Simulation summary

Experimentally, SrCl2 (Fm-3m) has a C44 of 9.72 GPa. fluorite-type strontium chloride was studied in optB86b-vdW, where its elastic constant C33 equals 73.9 GPa, its elastic constant C44 equals 9.5 GPa and its elastic constant C66 equals 9.5 GPa. Within HSE06 hybrid DFT, NaV2O5 (Pmmn) is found to have a spin moment of V of 0.39 μB. In the lab, VO (Fm-3m) shows a formation enthalpy of -431.8 kJ/mol (face-centred cubic, 298 K). rock-salt vanadium monoxide (Fm3̄m, no. 225) was studied in PBE+D3, where its formation energy equals -1.7 eV/atom. pyrope (Al₂Mg₃Si₃O₁₂) was studied in PET-OMat, harmonic, on a structure that the potential relaxed and DFT didn't (remark: without LO-TO splitting), where its highest zone-center phonon equals 1024 cm-1. When MnB2 (P6/mmm) is measured, the saturation moment per atom is 0.0633 μB (AlB2 type). Within PBE0, AlB2-type manganese diboride (remark: in its own antiferromagnetic order) is found to have a magnetic moment of 0.0 μB/atom. When Nb3Al (Pm-3n) is measured, the formation enthalpy is -77 kJ/mol (powder, 298 K, Knudsen effusion vapour pressure). Within vdW-DF2, Cr3Si-type triniobium aluminide is found to have a formation energy of -0.2 eV/atom. In the lab, As4S3 (Pnma) shows a bulk modulus of 17 GPa (dimorphite, static compression). dimorphite (tetraarsenic trisulfide) (Pnma, no. 62) was studied in MS2, where its bulk modulus equals 5 GPa. When In3La (Pm-3m) is measured, a = 4.732 Å. In₃La (Pm3̄m, no. 221) was studied in PBE+D3, where its lattice constant a equals 4.725 Å.